Simulation summary

NbOI$_3$ (C2, #5); r²SCAN+rVV10; cell volume per atom 31.3 Å³ per atom
NbNaS$_2$ (P6$_3$/mmc, #194); r²SCAN; cell volume per atom 17.9 Å³ per atom; vs measured: volume 17.81 Å³/atom (diffraction)
SrTa2O6 (P4/mmm); r²SCAN; cell volume per atom 13.7 Å³ per atom; vs measured: SrTa2O6 (Pnma): volume 13.12 Å³/atom (diffraction)
Rb6CaI8 (R-3); r²SCAN+rVV10; cell volume per atom 45.9 Å³ per atom